Calculated properties

| Compound | Symmetry | System | lab value | Method | Remark | Result |
|---|---|---|---|---|---|---|
| MoVSn2S8 | P3m1 | Te substituting for S (site 2 of 8), 1 in 32 | - | rVV10 | doubtful: the average over energy may be far from the value at the Fermi level itself, and can even change the other way | spin polarisation near the Fermi level -5.70 % |
| TiMo2(10-10) | #164 | 7.6 Å film | - | PET-MAD-S 1.6 (machine-learned potential) | - | surface energy 3.13 J/m2 |
| Na2ScSbS4 | #10 | - | - | MACE-MPA-0+D3(BJ) (machine-learned potential) | - | shear modulus (Hill average) 30.43 GPa; Young's modulus (Hill average) 75.64 GPa; Poisson's ratio (Hill average) 0.243; longitudinal speed of sound in a polycrystal 5.133 km/s; transverse speed of sound in a polycrystal 2.991 km/s; elastic Debye temperature 359.1 K |
| W3S7O2 | #65 | - | - | DFT (PBEsol) | doubtful: the cell and its end members may not have kept one structure | energy of mixing from WO3 and WS3 in the P6/mmm structure 224.0 meV/atom |
| FePt2Au(11-20) | #166 | 4.1 Å film | - | HSE12s | - | density of states within about 0.2 eV of the Fermi level 0.329 states/eV per atom; spin polarisation near the Fermi level 1.68 %; largest spin moment on one atom 3.586 μB |
| CaSc4Zn5 | #123 | - | - | PET-OMat-S (machine-learned potential) | - | bulk modulus 63 GPa |
| MgAl2O4 | #63 | Ag_Mg, 1 in 10 | - | HSE06 hybrid DFT | - | substitution energy 7.11 eV |
| La8Rh5Co | #82 | Ru_Rh (site 1 of 2), 1 in 10 | - | HSE06 hybrid DFT | - | density of states within about 0.4 eV of the Fermi level 0.460 states/eV per atom |
| BaRh2GaAs | I4mm | Hg substituting for Ga, 1 in 5 | - | r2SCAN meta-GGA | - | lattice constant a 4.224 Å; lattice constant c 12.07 Å; mean distance from the doped site to its 4 nearest neighbours 2.732 Å; change in volume per atom 0.856 % |
| NbSn5 | #51 | V_Sn^0 (8-fold site), 24-atom cell, Sn-rich | - | r2SCAN meta-GGA | - | defect formation energy 0.99 eV |
| MgPd6Zn5(010) | #65 | 12.3 Å film | - | r2SCAN meta-GGA | - | density of states within about 0.2 eV of the Fermi level 0.392 states/eV per atom |
| RuRhCoAl(11-20) | #156 | 8.2 Å film | - | DFT-LDA | - | calculated band gap 0.00 eV |
| inverse spinel MgIn2O4 | #74 | Cd_In (6-fold site), 1 in 8 | - | r2SCAN meta-GGA | - | substitution energy 3.26 eV |
| Zr2VSe6 | #148 | two-dimensional (2D) nanosheet, 1 layer | - | HISS | doubtful | calculated band gap 0.75 eV |
| LaFeAl11 | #2 | - | - | TASK | - | density of states within about 0.4 eV of the Fermi level 0.397 states/eV per atom |
| TiIrZn2(110) | #216 | 8.6 Å film | - | r2SCAN meta-GGA | - | mean distance to the nearest neighbour 2.571 Å; distance between the film's outermost nuclei 7.261 Å; shortest distance between two atoms 2.530 Å |
| Ag3AsO4 | P-43n | - | - | OFR2 | - | density of states within about 0.4 eV of the Fermi level 0.297 states/eV per atom |
| InGa3N4 | I-42m | (100) surface, 6.9 Å film | In0.25Ga0.75N (alloy, wurtzite, P63mc): band gap 2.71 eV (film, spectroscopic ellipsometry) | DFT (PBEsol) | doubtful: the cell isn't fully relaxed | calculated band gap 0.00 eV |
| Nb2WSe2Te4 | #156 | V_Se^0 (site 2 of 2), 36-atom cell | - | TASK | - | density of states within about 0.4 eV of the Fermi level 0.597 states/eV per atom |
| Li2TeI6 | - | two-dimensional (2D) nanosheet | - | DFT (PBEsol) | - | calculated widest gap near the Fermi level 2.170 eV; calculated gap between filled and empty levels 2.170 eV |
| BaIr(11-20) | #194 | 10.9 Å film | - | r2SCAN+SOC | - | density of states within about 0.2 eV of the Fermi level 1.127 states/eV per atom |
| CoCuCr2O8 | #12 | - | - | r2SCAN meta-GGA | - | median energy of the optical transitions 1.808 eV |
| Sc3SiC | #221 | - | - | SevenNet-l3i5 (machine-learned potential) | - | shear modulus (Hill average) 62.10 GPa; Young's modulus (Hill average) 157.5 GPa; elastic constant C11 247.2 GPa; elastic constant C12 45.93 GPa; elastic constant C44 44.47 GPa; Poisson's ratio (Hill average) 0.268 |
| Nb4Pd9Pt3 | Cm | - | - | PET-OMat-S (machine-learned potential) | - | volume 15.7 Å³/atom |
| Ca2ScO3(001) | #71 | 9.9 Å film | - | DFT (PBEsol) | - | density of states within about 0.2 eV of the Fermi level 0.326 states/eV per atom |
| Hf2RuZn | #123 | - | - | r2SCAN meta-GGA | - | density of states within about 0.4 eV of the Fermi level 0.395 states/eV per atom |
| Ca2YAu3 | #65 | V_Ca^0, 24-atom cell, from the pure elements | - | r2SCAN meta-GGA | - | defect formation energy 1.57 eV |
| TiCoAl5 | #123 | Co_Al^0 (11-fold site), 28-atom cell, from the pure elements | - | DFT (PBEsol) | - | defect formation energy 0.46 eV |
| PdPtGe | I-4m2 | Co substituting for Pt, 25% Co | - | HSE06 hybrid DFT | - | density of states within about 0.4 eV of the Fermi level 0.290 states/eV per atom |
| MnIn2S2Se2 | #5 | Mn_In^0 (site 1 of 2), 35-atom cell | - | r2SCAN meta-GGA | - | net spin moment of the cell 29 μB; largest spin moment on one atom 4.360 μB |
| Heusler ScPt2In(110) | - | 4.6 Å film | - | r2SCAN meta-GGA | doubtful | work function 3.96 eV |
| InSb(100) | #136 | 11.9 Å film | InSb (zincblende, F-43m): electron affinity 4.59 eV (298 K) | DFT (PBEsol) | - | electron affinity 4.31 eV |